Computed values

tetragonal VAg2RbS4 in I-42m by r2SCAN+rVV10 → calculated Eg 0.00 eV
Rb3Sc2CrO6 in R-3m by r²SCAN → mean atomic volume 14.1 Å³ per atom
tetragonal La2CsI5 in I4/mcm by HSE06 → calculated Eg 0.77 eV
monoclinic MoV2B6 in C2/m by PBE → E_form -0.59 eV per atom
LiMgFeF6 in Pc by r2SCAN+U → E_form -3.14 eV per atom
cubic sodium perchlorate (NaClO4) in P-43m by PBE0 → calculated lowest direct bandgap 8.48 eV, mass density 2.42 g cm⁻³; vs lab value: NaClO4 (orthorhombic, Cmcm): density 2.52 g/cm³
hexagonal OsScSi in P-62m by r²SCAN → bulk modulus K 193 GPa
K4Au5Bi in Cm, no spin by r²SCAN → mean atomic volume 29.1 Å³ per atom
double perovskite WCoBa2O6 by r²SCAN → mean atomic volume 13.3 Å³ per atom; vs lab value: volume 13.33 Å³/atom (diffraction)
orthorhombic ZnBa2S3 in Cmcm by HSEsol → mean atomic volume 28.3 Å³ per atom; vs lab value: ZnBa2S3 (Pnma): volume 26.74 Å³/atom (diffraction)
orthorhombic Co2Se2ICl in Pmm2 by r2SCAN+rVV10 → E_form -0.41 eV per atom
orthorhombic barium monosilicide (BaSi) in Cmcm by r2SCAN+rVV10 → mean atomic volume 31.1 Å³ per atom; vs lab value: volume 30.97 Å³/atom (diffraction)
monoclinic Ni2Ti2GeSi in P2_1/m by r²SCAN → mean atomic volume 13.3 Å³ per atom
orthorhombic Au3CsO4 in Cmmm, without spin polarization by r²SCAN → mean atomic volume 22.8 Å³ per atom
hexagonal V5NiN4 in P-6m2 by PBE → mean atomic volume 9.4 Å³ per atom
Ca2ZnSi3 in P6/mmm by r²SCAN → mass density 3.07 g cm⁻³, cohesive energy 3.77 eV per atom, electronic DOS g(EF) 0.30 per eV per atom
monoclinic Ni2NaO4 in C2/m by r²SCAN → mass density 4.50 g cm⁻³, decomposition energy (negative if stable) 32 meV/atom, cohesive energy 4.34 eV per atom, electronic DOS g(EF) 0.50 per eV per atom
ScNi4Al in P4/mmm by r²SCAN → G 80 GPa, modulus of elasticity 207 GPa
rhombohedral CdBa4S5 in R-3m by r2SCAN+rVV10 → mass density 4.61 g cm⁻³, decomposition energy (negative if stable) 80 meV/atom, cohesive energy 4.62 eV per atom
tetragonal ScPrSi in I4/mmm by PBE → mass density 4.77 g cm⁻³, electronic DOS g(EF) 0.92 per eV per atom
rhombohedral LuCsGeS4 in R-3 by r2SCAN+rVV10 → E_form -1.37 eV per atom
orthorhombic VNb2LaO6 in Amm2 by r²SCAN → E_form -2.96 eV per atom
triclinic PbAgF7 in P-1 by HSE06 → calculated lowest direct bandgap 3.40 eV, mass density 4.73 g cm⁻³
monoclinic Cr2Cu2B2O11 in C2/m by PBE → net magnetic moment μ 0.00 μ_B/atom